{"compound": "rocksalt MgS", "space_group": "Fm-3m", "system": "+2% uniaxial strain parallel to [001]", "method": "PBEsol", "mean atomic volume [A^3/atom]": 17.6, "experiment": "unstrained MgS (Fm-3m): volume 17.61 Å³/atom (diffraction)"}
{"compound": "CaCu5-type LaCu5", "method": "PET-MAD-S 1.6 (machine-learned potential)", "mean atomic volume [A^3/atom]": 15.2}
{"compound": "trigonal Pt2Cu3", "space_group": "P-3m1", "method": "WC", "mean atomic volume [A^3/atom]": 15.0}
{"compound": "geikielite (MgTiO3)", "space_group": "R-3", "method": "LDA+U", "mean atomic volume [A^3/atom]": 10.2, "experiment": "volume 10.26 Å³/atom (diffraction)"}
{"compound": "PtCuAl3", "space_group": "P3m1", "method": "PW91", "mean atomic volume [A^3/atom]": 16.0}
{"compound": "trigonal HfSiC2", "space_group": "P3m1", "method": "AM05", "mean atomic volume [A^3/atom]": 12.9}
{"compound": "rhombohedral CsLaS2", "space_group": "R-3m", "method": "PBEsol", "mean atomic volume [A^3/atom]": 31.5}
{"compound": "Ti2VC2N", "space_group": "I4mm", "method": "PET-OMat-S (machine-learned potential)", "mean atomic volume [A^3/atom]": 9.6}
{"compound": "rhombohedral LuAsO3", "space_group": "R-3c", "method": "SevenNet-l3i5 (machine-learned potential)", "mean atomic volume [A^3/atom]": 13.6}
{"compound": "LiNi3H4", "space_group": "Pm-3m", "method": "PBE", "mean atomic volume [A^3/atom]": 6.4}
{"compound": "rhombohedral NaInSe2", "space_group": "R-3m", "method": "PBEsol", "mean atomic volume [A^3/atom]": 23.8, "experiment": "volume 23.79 Å³/atom (diffraction)"}
{"compound": "tetragonal Cd2MgS3", "space_group": "I-4m2", "method": "PBEsol", "mean atomic volume [A^3/atom]": 24.0}
{"compound": "tetragonal ordered Ga0.5Al0.5N", "space_group": "P4/mmm", "method": "LDA", "mean atomic volume [A^3/atom]": 8.8}
{"compound": "fcc Rh", "method": "PBE", "mean atomic volume [A^3/atom]": 14.1, "experiment": "volume 13.75 Å³/atom (diffraction)"}
{"compound": "orthorhombic TaMoN2", "space_group": "Imm2", "method": "SevenNet-0 (machine-learned potential)", "mean atomic volume [A^3/atom]": 10.8}
{"compound": "trigonal CaZn2Sb2", "space_group": "P-3m1", "system": "+2% equibiaxial strain in (0001)", "method": "SevenNet-l3i5 (machine-learned potential)", "mean atomic volume [A^3/atom]": 26.8, "experiment": "unstrained CaZn2Sb2 (P-3m1): volume 25.50 Å³/atom (diffraction)"}
{"compound": "zincblende CdTe", "system": "-1% uniaxial strain parallel to [111]", "method": "PBEsol", "mean atomic volume [A^3/atom]": 34.1, "experiment": "unstrained CdTe (F-43m): volume 34.01 Å³/atom (diffraction)"}
{"compound": "ZrTiC2", "space_group": "P4/mmm", "system": "1 + 1 superlattice", "method": "WC", "mean atomic volume [A^3/atom]": 11.5}
{"compound": "B20 PtAl", "space_group": "P213", "method": "EAM (force field)", "mean atomic volume [A^3/atom]": 15.3}
{"compound": "orthorhombic WMoIrCu", "space_group": "Pmm2", "method": "PET-OMat-S (machine-learned potential)", "mean atomic volume [A^3/atom]": 14.6}
{"compound": "SnCu2Sb", "space_group": "P-6m2", "method": "PBE", "mean atomic volume [A^3/atom]": 19.7}
{"compound": "cuprite (Cu2O)", "system": "under an applied pressure of 15 GPa", "method": "rigid-ion Morse (force field)", "mean atomic volume [A^3/atom]": 11.8, "experiment": "Cu2O (Pn-3m) at ambient pressure: volume 12.97 Å³/atom (diffraction)"}
{"compound": "defect chalcopyrite CdGa2Se4", "space_group": "I-4", "method": "PBEsol", "mean atomic volume [A^3/atom]": 25.3, "experiment": "volume 25.28 Å³/atom (diffraction)"}
{"compound": "AlBNAs", "space_group": "R3m", "system": "+2.4% biaxial strain in the (10-10) plane", "method": "PET-OMAD-S (machine-learned potential)", "mean atomic volume [A^3/atom]": 12.8}
{"compound": "rhombohedral Li3Ga2", "space_group": "R-3m", "method": "PET-OMat-S (machine-learned potential)", "mean atomic volume [A^3/atom]": 15.1, "experiment": "volume 15.30 Å³/atom (diffraction)"}
{"compound": "NiCuAl", "space_group": "P3m1", "method": "LDA", "mean atomic volume [A^3/atom]": 11.6}
{"compound": "rhombohedral GaBAs2", "space_group": "R3m", "method": "PBE", "mean atomic volume [A^3/atom]": 18.7}
{"compound": "white tin (Sn)", "method": "PBEsol", "mean atomic volume [A^3/atom]": 26.9, "experiment": "volume 27.06 Å³/atom (298 K, diffraction)"}
{"compound": "wurtzite ZnO", "space_group": "P6_3mc", "method": "revTPSS", "mean atomic volume [A^3/atom]": 12.0, "experiment": "volume 11.90 Å³/atom (293 K, diffraction)"}
{"compound": "B2 RuGa", "space_group": "Pm-3m", "method": "PBEsol", "mean atomic volume [A^3/atom]": 13.4, "experiment": "volume 13.64 Å³/atom (diffraction)"}
{"compound": "rocksalt ScP", "space_group": "Fm-3m", "method": "r2SCAN", "mean atomic volume [A^3/atom]": 18.8, "experiment": "volume 18.74 Å³/atom (diffraction)"}
{"compound": "rutile GeO2", "space_group": "P4_2/mnm", "system": "+3% equibiaxial strain in (100)", "method": "optB86b-vdW", "mean atomic volume [A^3/atom]": 9.8, "experiment": "unstrained GeO2 (P42/mnm): volume 9.22 Å³/atom (diffraction)"}